- TeI, ultrathin sheet, +0.75% in-plane biaxial strain: HSE06@PBE calculated bandgap energy 1.5 eV
- MnBi (space group P63/mmc), +1.2% biaxial strain in the (0001) plane: rVV10 (remark: doubtful) elastic strain energy 2.067 meV atom⁻¹
- Ga4Se3Te3 (space group P2/m): PBE+D3(BJ) formation energy -0.3 eV/atom
- cubic double perovskite GaSr2SbO6, biaxially strained by -1% in the (110) plane: RPBE elastic strain energy 2.395 meV atom⁻¹, mean in-plane normal stress in the tension-positive convention -3.006 GPa
- B2NP (space group P-6m2): rev-vdW-DF2 elastic constant C13 3.04 GPa, elastic constant C33 34.37 GPa, elastic constant C44 10.60 GPa
- In4P3Sb (space group Cm): DFT-PBEsol V/N 27 Å^3/atom
- MnNBr (space group P-6m2): DFT (LDA) (remark: not the ground state) V/N 17 Å^3/atom
- cubic WO3, biaxially strained by -0.5% in the (001) plane: PET-OMat-S (machine-learned potential) elastic strain energy 1.417 meV atom⁻¹, mean in-plane normal stress in the tension-positive convention -3.196 GPa
- Ti4GeC3 (space group P-43m): PET-MAD-S 1.6 (machine-learned potential) V/N 15 Å^3/atom
- VReS3Te (space group P3m1): vdW-DF2 electronic density of states near the Fermi level (within about 0.2 eV) 0.666 states/eV per atom, electron spin polarization in an energy window around EF -29.57 %, maximum spin magnetic moment on a single atom 0.714 μ_B
- AlGa4As5 (space group Imm2): DFT-PBEsol calculated smallest direct gap 0.660 eV [experimental value: Al0.2Ga0.8As (alloy, F-43m): band gap 1.76 eV (film, low temperature, -400 mV bias, photocurrent onset)]
- Mo2WTaS8 (space group P-6m2): GFN1-xTB (tight binding) V/N 17 Å^3/atom
- AlAgSSe (space group R3m), biaxially strained by -1.5% in the (0001) plane: DFT-PBEsol lowest Γ-point phonon frequency excluding acoustic modes (imaginary reported as negative) 39.54 cm^-1
- Pb2ScKO6 (space group Amm2), under 12 GPa pressure: PET-OMat-S (machine-learned potential) V/N 14 Å^3/atom
- NbMoS3Se, sheet: GFN1-xTB (tight binding) electronic density of states near the Fermi level (within about 0.2 eV) 0.818 states/eV per atom
- h-BN (space group P63/mmc), biaxially strained by -2% in the (0001) plane: optB88-vdW V/N 9 Å^3/atom [experimental value: unstrained BN (P63/mmc): volume 9.04 Å³/atom (diffraction)]
- Au (space group Fm-3m): EAM (force field) V/N 17 Å^3/atom [experimental value: volume 16.88 Å³/atom (293 K, diffraction)]
- Zn3PbSeSTe2 (space group Cm): DFT-PBE bulk modulus 36 GPa
- rutile-type SiO2: DFT-PBEsol bulk modulus 283 GPa [experimental value: bulk modulus 294 GPa (polycrystal, synchrotron X-ray P-V-T)]
- Fe2LaGeSi (space group P4/nmm): DFT-PBE formation energy -0.4 eV/atom
- rutile GeO2 (space group P42/mnm), -1.6% uniaxial strain along [100]: SevenNet-l3i5 (machine-learned potential) V/N 10 Å^3/atom [experimental value: unstrained GeO2 (P42/mnm): volume 9.20 Å³/atom (diffraction)]
- Mg3CTe (space group Pm-3m): GW (G₀W₀@PBE) calculated bandgap energy 1.2 eV
- V2ZrHfSi4 (space group Pmm2): DFT (r2SCAN) V/N 16 Å^3/atom
- YGaN2 (space group P-4m2): DFT (r2SCAN) electron effective mass m* 0.23 m₀
- TiNbCo4Al2 (space group Pmm2), +2% uniaxial strain along [001]: DFT-PBEsol V/N 13 Å^3/atom
- C15 Al2Sc (space group Fd-3m): PET-OMat-S (machine-learned potential) GH 71.88 GPa, VRH Young's modulus 169.3 GPa, elastic constant C11 186.9 GPa, elastic constant C12 37.96 GPa, elastic constant C44 70.21 GPa
- wurtzite GaAs, biaxially strained by -0.75% in the (0001) plane: DFT-PBEsol (remark: without LO-TO splitting) maximum zone-center phonon frequency (no LO-TO splitting) 273 cm^-1 [experimental value: GaAs (P63mc): highest zone-centre phonon 267 cm⁻¹ (nanostructure, Raman scattering at room temperature)]
- NiCO3 (space group R-3c), spins alternating (0001) planes: DFT-PBE maximum spin magnetic moment on a single atom 1.555 μ_B, energy with respect to the ferromagnetically initialized state -33.39 meV per Ni atom [experimental value: NiCO3 (R-3c): ordered moment 1.9 μB (for Ni, at 4.5 K, by neutron diffraction, on a powder)]
- SrCaZrTiO6 (space group P4/n): DFT-PBE cell length a 5.620 Å, unit-cell parameter c 8.121 Å, density ρ 4.697 g/cm³, mean NN distance 2.095 Å, minimum first-shell distance around Sr 2.591 Å, maximum first-shell Sr–neighbour separation r_max 2.811 Å
- AlGa2As3 (space group Cm), ordered Cm structure with 44% unlike-atom pairs: DFT-PBEsol density ρ 4.705 g/cm³, mean NN distance 2.461 Å, cell length a 20.89 Å, lattice constant b 4.024 Å, unit-cell parameter c 6.964 Å, lattice angle β of the conventional cell 109.4 degrees
- PbBa2 (space group Pnma): DFT-PBE V/N 46 Å^3/atom
- 2H-NbLiS2: SevenNet-0 (machine-learned potential) V/N 16 Å^3/atom [experimental value: volume 15.49 Å³/atom (diffraction)]